Calculated properties

Calculations on FeRh2In (P4/mmm) with SCAN yield a net magnetic moment μ of 1.2 Bohr magnetons per atom.
Calculations on MoVSe4 (P-6m2) with r²SCAN+D3(BJ) yield a net magnetic moment μ of 0.2 Bohr magnetons per atom.
With DFT (r2SCAN), we obtain for Ba2CoO3 (Immm) a net magnetic moment μ of 0.2 Bohr magnetons per atom.
With LAK, we obtain for SrVO2 (R-3m) (at the lattice parameters of CaVO2) a net magnetic moment μ of 0.7 Bohr magnetons per atom.
Calculations on AlCo3Pt2 (P2/m) with TASK yield a net magnetic moment μ of 1.0 Bohr magnetons per atom.
Calculations on Ti2CrN (R-3m) (at the lattice parameters of Zr2CrN) with optB86b-vdW+SOC yield a net magnetic moment μ of 1.1 Bohr magnetons per atom.
With PBEsol+SOC, we obtain for AgCoP (F-43m) a net magnetic moment μ of 0.3 Bohr magnetons per atom.
With r²SCAN+SOC, we obtain for PbVO2H (P4/mmm) (at the lattice parameters of BaVO2H) a net magnetic moment μ of 0.4 Bohr magnetons per atom.
With HISS, we obtain for IrWO4 (I4_1md) a net magnetic moment μ of 0.2 Bohr magnetons per atom.
Calculations on V3S2Se4 (P-3m1) with DFT (r2SCAN) yield a net magnetic moment μ of 0.4 Bohr magnetons per atom.
With hybrid DFT (HSE06), we obtain for GdSeF (P4/nmm) a net magnetic moment μ of 2.3 Bohr magnetons per atom.
Calculations on RuCo2Ag (P3m1) with hybrid DFT (HSE06) (remark: doubtful) yield a net magnetic moment μ of 0.9 Bohr magnetons per atom.
With DFT-LDA, we obtain for Fe2NiGa (F-43m) a net magnetic moment μ of 1.1 Bohr magnetons per atom. Experiment gives Fe2NiGa (F-43m) a saturation moment per atom of 1.222 μB (inverse Heusler, Hg2CuTi type, SQUID magnetometry).
Calculations on Mn2Fe2HfZrSi4 (C222) with r²SCAN+rVV10 yield a net magnetic moment μ of 1.0 Bohr magnetons per atom.
Calculations on ThCr2Si2-type LaCo2P2 (at 4 gigapascals) with MN15-L yield a net magnetic moment μ of 0.5 Bohr magnetons per atom. In experiments on LaCo2P2 (I4/mmm) at ambient pressure, the saturation moment per atom is 0.16 μB.
With r²SCAN+SOC, we obtain for rhombohedral perovskite LaNiO3 a net magnetic moment μ of 0.2 Bohr magnetons per atom.